Computed values

crystal; space group; system; method; calculated minimum direct energy gap [eV]; lab value
orthorhombic ordered Ge0.25Si0.75O2; Immm, no. 71; +0.75% biaxial strain in the (001) plane; DFT (PBE); 3.716; -
trigonal ordered In0.75Ga0.25Se; P3m1, no. 156; -1% uniaxial strain along [1-100]; PBEsol+D3(BJ); 0.331; -
rhombohedral As2SeTe2; R3m, no. 160; -; PBE+D4; 0.209; -
trigonal HfSSe; P3m1, no. 156; -3% uniaxial strain along [0001]; DFT-LDA; 1.248; -
monoclinic ordered K0.5Na0.5H2N; Pm, no. 6; at 1.5 GPa; HSE06@PBE; 3.345; -
orthorhombic AlGaInN3; Imm2, no. 44; -; DFT (PBEsol); 1.258; -
orthorhombic ordered Hf0.25Zr0.75O2; C222, no. 21; -; hybrid DFT (HSE06); 5.650; -
orthorhombic AlBNP; Pmm2, no. 25; -; hybrid DFT (HSE06); 0.754; -
pyrochlore Ge2In2O7; -; -; HSE06@PBE; 2.689; Ge2In2O7 (C2/m): band gap = 4.43 eV
monoclinic HfS3; P21/m, no. 11; -3% uniaxial strain along [001]; HSE06@PBE; 1.972; HfS3 (monoclinic ZrSe3-type, P21/m): smallest direct gap = 2.3 eV (nanostructure, UV-vis-NIR absorption)
NaI; Fm-3m; -; PBE0; 5.451; band gap = 5.9 eV (rock salt, mostly low-temperature values)
SrPbZrTiO6; I-4; -; DFT (PBEsol); 2.575; -
corundum-type Ga2O3; -; -; HSE06@PBE; 4.639; smallest direct gap = 5.3 eV (α (corundum))
orthorhombic BiCu3S3; P212121, no. 19; -3.6% biaxial strain in the (100) plane; PBE+D3; 0.375; BiCu3S3 (P212121): smallest direct gap = 1.18 eV (film, 80 K, optical absorption onset)
shcherbinaite (O5V2); -; -; r²SCANh; 3.163; smallest direct gap = 2.3 eV (powder, diffuse reflectance)
Br6CaMg2; -; 2D sheet; PBEsol+D3; 4.703; -
MgSnS2; P4/nmm; at 2 GPa; DFT-LDA; 1.113; -
M'-LuO4Ta; -; +1% uniaxial strain along [010]; DFT (PBEsol); 4.351; -
trigonal ordered Sn0.2Si0.8C; P3m1, no. 156; -1% uniaxial strain along [1-100]; DFT (PBE); 2.270; -
orthorhombic I3S2SbSn2; Cmcm, no. 63; +3% biaxial strain in the (010) plane; rev-vdW-DF2; 0.691; unstrained I3S2SbSn2 (orthorhombic, Cmcm): band gap = 1.65 eV
trigonal ordered ZnS0.75Se0.25; P3m1, no. 156; -; hybrid DFT (HSE06); 2.850; -
orthorhombic HfO9Pb3Ti2; Cmmm, no. 65; at 4 GPa; HSEsol; 3.254; -
orthorhombic ordered Ga0.25Al0.75As; Amm2, no. 38; +1.2% biaxial strain in the (100) plane; HSE06@PBE; 1.724; unstrained Ga0.25Al0.75As (alloy, F-43m): smallest direct gap = 2.42 eV (300 K, Schottky barrier photoresponse)
orthorhombic AlAs2Ga2P; Imm2, no. 44; -; r²SCANh; 2.120; -
Ge2CO6; C2; +4.5% shear strain between [010] and [100]; WC; 3.699; -
tetragonal InN6Sc5; P4/mmm, no. 123; -; PBE0; 1.791; -
trigonal ordered CuGa0.5Al0.5O2; P-3m1, no. 164; +3% biaxial strain in the (0001) plane, other dimensions held; DFT (r2SCAN); 2.382; -
tetragonal Ga2InN3; I-4m2, no. 119; +2% uniaxial strain along [001]; PBE+D3(BJ); 0.505; -
orthorhombic AlGaN3Sc; Imm2, no. 44; -; GW (G₀W₀@PBEsol); 3.309; -
monoclinic ordered MgCdPBr0.5Cl0.5; C2, no. 5; -; GLLB-SC; 3.566; -
trigonal ordered AlAs0.5Sb0.5; P3m1, no. 156; -; PBE+D3(BJ); 0.370; -
t-HfO2; -; -; GW (G₀W₀@PBE); 6.241; HfO2 (phase not stated): smallest direct gap = 5.9 eV